Calculated properties

formula; symmetry; case; theory; remark; result; measured
HgAg2GeSeS3; Cm; -; r2SCAN+rVV10; -; magnetic moment 0.0 Bohr magnetons per atom; -
Al5Sb3Te3; P2221; -; r2SCAN+rVV10; -; "shear modulus 26 GPa; elastic modulus 64 GPa"; -
Ni2B; I4/mcm; -; DFT-PBEsol; -; bulk elastic modulus 280 GPa; bulk modulus 236.8 GPa (powder, high-pressure X-ray diffraction)
AlGaTi2; P4/mmm; (111) face; DFT-r2SCAN; -; surface energy 1.8 J/m²; -
OsReV2; Fm-3m; -; DFT-r2SCAN; -; volume per atom 14 Å³ per atom; -
Sn2Mg4N; I41/amd; -; DFT-r2SCAN; -; formation energy -0.3 eV per atom; -
Zn3HgSe4; I-42m; (102) face; r2SCAN+rVV10; -; IP 5.9 eV; -
NiNbSi; Pnma; (112) face, non-spin-polarized; r2SCAN+rVV10; -; electron work function 4.7 eV; -
Sr2MoO5; P1; -; r2SCAN+U; -; volume per atom 16 Å³ per atom; -
Nb3Sb5O15; Pnc2; -; r2SCAN+rVV10; -; magnetic moment 0.0 Bohr magnetons per atom; -
Nb2TiO6; P321; (21-31) face; DFT-r2SCAN; -; surface energy 1.1 J/m²; -
dicalcium aluminate; Ima2; (110) face; G₀W₀@r2SCAN, with the vacuum from r2SCAN; about 2.1 eV more on a face of like energy; "G0W0 electron affinity of the most stable surface -0.64 eV; IP (G0W0, most stable surface) 5.76 eV"; -
In3MgSc5; P63/mcm; -; DFT-r2SCAN; -; bulk elastic modulus 68 GPa; -
SnHf3O8; P2; -; G₀W₀@r2SCAN, before the exciton; -; theoretical fundamental gap from G0W0 without electron–hole interaction 6.05 eV; -
ZrNa2S3; C2/m; -; DFT-r2SCAN; -; formation energy -1.7 eV per atom; -
ε-FeSi-type nickel monosilicide; -; (100) face, non-spin-polarized; DFT-r2SCAN; -; electron work function 4.7 eV; NiSi (Pnma): work function 4.82 eV
cubic BAs; F-43m; (331) surface; r2SCAN+rVV10; may be polar; surface energy 2.1 J/m²; -
La5Mo2O12; C2/m; -; DFT-r2SCAN; -; bulk elastic modulus 145 GPa; -
body-centered cubic titanium; -; non-spin-polarized; DFT-r2SCAN; -; volume per atom 17 Å³ per atom; Ti (Im-3m): volume 17.68 Å³/atom (298 K, diffraction)
Al17Ge6O40As; Pm; non-spin-polarized; DFT-r2SCAN; -; "crystal density 3.69 g/cc; cohesive energy (E_coh) 5.90 eV per atom"; -
CrFeTeO6; P-421m; neutral Te vacancy defect (Vac_Te); r2SCAN+U; -; change in net spin moment caused by a single vacancy 0.00 Bohr magnetons; -
Mg26PbSe27; Fm-3m; -; B3LYP; -; formation energy -1.4 eV per atom; -
Sn2Ag3Si3P6; I-43m; -; r2SCAN+rVV10; -; volume per atom 20 Å³ per atom; volume 19.60 Å³/atom (diffraction)
Cs2PdBi2; Cmcm; (010) surface; band alignment in G0W0 (on r2SCAN's bands); about 0.3 eV more on a face of like energy; "E_vac − E_VBM at the G0W0 level 3.09 eV; E_vac − E_CBM (G_0W_0) 1.85 eV; G0W0 driving force for oxygen evolution at pH 7 -2.16 eV; lower of the G0W0 driving forces for HER and OER on the most stable facet at pH 7 -2.16 eV"; -
Sr8As5Br; I-4; -; r2SCAN+rVV10; -; "crystal density 4.55 g/cc; signed distance to the hull of all other phases (positive above) -22 meV atom⁻¹; cohesive energy (E_coh) 3.83 eV per atom"; -
Ir3GaO8; Immm; -; DFT-r2SCAN; -; bulk elastic modulus 271 GPa; -
Cu4MnTe4; C2/m; -; DFT-r2SCAN; the magnetic order is undecided; magnetic moment 0.5 Bohr magnetons per atom; -
Fe2O5Te; P21/c; -; r2SCAN+U; -; magnetic moment 0.0 Bohr magnetons per atom; -
iron uranate; Pca21; -; r2SCAN+U; -; bulk elastic modulus 129 GPa; -
Sc3Ge4; Cmcm; interstitial B; DFT-r2SCAN; -; "B–host binding energy for a single guest atom -0.92 eV; ΔV on adding one B atom 3.5 Å3; difference in total cell magnetic moment (with minus without one interstitial B atom) 0.00 Bohr magnetons"; -
wurtzite cadmium selenide; -; Na interstitial defect (Na_i); the study of a defect (r2SCAN, against HSE06's band edges); -; "E_form (mid-gap Fermi level, growth conditions favoring the defect) -0.31 eV; midgap interstitial formation energy E_form relative to the elemental phase -1.53 eV"; -
MgAgF3; R-3c; -; r2SCAN+rVV10; -; "crystal density 5.38 g/cc; signed distance to the hull of all other phases (positive above) -12 meV atom⁻¹; cohesive energy (E_coh) 4.33 eV per atom"; -